First-principles data

## Bi2ZnTe4, freestanding sheet
DFT-LDA results
calculated minimum direct band gap: 0.987 eV

## wurtzite indium(III) phosphide, uniaxially strained by +2.4% along [0001]
Vashishta (force field) results
E_strain: 4.891 meV per atom
uniaxial stress σ (positive in tension): 2.586 GPa

## VTi2HfSi4 in Pmm2, orthorhombic, under an applied pressure of 2 GPa
r²SCAN results
DOS near EF (about ±0.2 eV): 0.468 states/eV per atom

## Sr2CuO2Br in R-3m
GGA-PBEsol results
cell length a: 4.015 Å
c: 28.15 Å
ρ_calc: 4.445 g/cm^3
avg. NN distance rNN: 2.239 Å
measured: a = 4.024, c = 28.511 Å (diffraction)

## Re2Se3Te in P3m1, trigonal
PBE+D3(BJ) results
ρ_calc: 10.09 g/cm^3
avg. NN distance rNN: 2.554 Å
cell length a: 3.288 Å
c: 25.90 Å
average distance from the Re site to its 6 nearest neighbors: 2.577 Å

## MnHfBa2O6 in P4/mmm, tetragonal
PBE+U results
cell length a: 4.141 Å
c: 8.074 Å

## Al3In in P-6m2, hexagonal, constrained to the CdAl3 lattice
PET-MAD-S 1.6 (machine-learned potential) results
softest optical mode frequency at q = 0 (negative if unstable): 28.42 cm^-1

## MoNbN2 in P-3m1, trigonal
PET-OMAD-S (machine-learned potential) results
remark: without LO-TO splitting
highest Γ-point phonon frequency: 594 cm^-1

## Ga6P5As in Cm, monoclinic
GGA-PBE results
calculated minimum direct band gap: 1.035 eV

## InAlO3 in P63/mmc, at 6 GPa
HSE06@PBE results
calculated energy gap: 3.98 eV

## 1T-hafnium diselenide in P-3m1, trigonal
optB88-vdW results
cell volume per atom: 25.4 Å3/atom

## ZnCdMg2O4 in P4/mmm, tetragonal, -1.5% (100) biaxial strain, out-of-plane dimension fixed
HSE06@PBE results
calculated energy gap: 1.64 eV

## Mo5B6 in Cmmm, orthorhombic
MACE-MPA-0 (machine-learned potential) results
cell volume per atom: 10.0 Å3/atom

## TaSi3C4 in P3m1, +3% uniaxial strain along [11-20], other dimensions held
GGA-PBE results
DOS near EF (about ±0.4 eV): 0.154 states/eV per atom
E_strain: 12.36 meV per atom
uniaxial stress σ (positive in tension): 11.34 GPa

## HfSiCSn in P3m1
GGA-PBEsol results
cell volume per atom: 18.4 Å3/atom

## HfNi6Ge3Si3 in P-6m2, -2.25% biaxial strain in the (0001) plane, other dimensions held
GGA-PBEsol results
DOS near EF (about ±0.4 eV): 0.559 states/eV per atom
E_strain: 18.06 meV per atom
mean in-plane stress (negative in compression): -10.36 GPa

## FeGeSi in Cmmm, -2% biaxial strain in the (001) plane
GGA-PBEsol results
calculated energy gap: 0.00 eV

## K2PbO3 in Cmcm
SevenNet-0 (machine-learned potential) results
softest optical mode frequency at q = 0 (negative if unstable): -97.30 cm^-1

## Ta2LuLaO8 in P2, monoclinic
MACE-MPA-0 (machine-learned potential) results
cell volume per atom: 13.3 Å3/atom

## Sn2GeSi2 in R3m, rhombohedral, biaxial ε∥ = -1%, (0001) plane
GGA-PBEsol results
calculated energy gap: 0.00 eV

## CoGdSb in Pnma, orthorhombic
PBE+U results
cell volume per atom: 20.7 Å3/atom

## GaInAsSb in Pmm2, orthorhombic
GGA-PBE results
softest optical mode frequency at q = 0 (negative if unstable): 49.57 cm^-1

## wurtzite InAs in P63mc
SCAN results
E_form: -0.32 eV/atom
measured: InAs (F-43m): formation enthalpy = -58.6 kJ/mol (298 K)

## AlInSb2 in R3m, rhombohedral, constrained to the GaAlSb2 lattice
HSE results
calculated energy gap: 1.31 eV